First-principles data

formula; symmetry; functional; result; measured
LiInSe2 (LISe); R-3m, no. 166; DFT-HSE06; "calculated Eg (direct) 1.87 eV; calculated band gap with SOC 1.58 eV"; "LiInSe2 (Pna21): band gap = 2.83 eV (300 K, UV-vis-NIR transmission); LiInSe2 (orthorhombic, Pna21): band gap = 2.86 eV (direct)"
Ca2TeAt2; P-3m1, no. 164; DFT-HSE06; "calculated Eg (direct) 3.88 eV; calculated band gap with SOC 2.46 eV; calculated min. direct gap (incl. SOC) 3.13 eV"; -